First-principles data

Within DFT-r2SCAN, Cs2AgAuCl6 (I4/mmm) is found to have a formation energy of -1.3 eV/atom.
When Sr2SiS4 (monoclinic P21/m) is measured, the band gap is 4.35 eV (powder, diffuse reflectance). Sr2SiS4 (Ama2) was studied in DFT-HSE06, where its theoretical VBM–CBM gap equals 4.4 eV.
KSnP (P6<sub>3</sub>mc, #186) was studied in the RPA on formation and cohesion (on PBEsol's orbitals), where its cohesive energy in the random-phase approximation equals 2.88 eV/atom.
Hf4ZrO10 (R-3m) was studied in DFT-r2SCAN, where its magnetic moment per atom equals 0.0 μB per atom.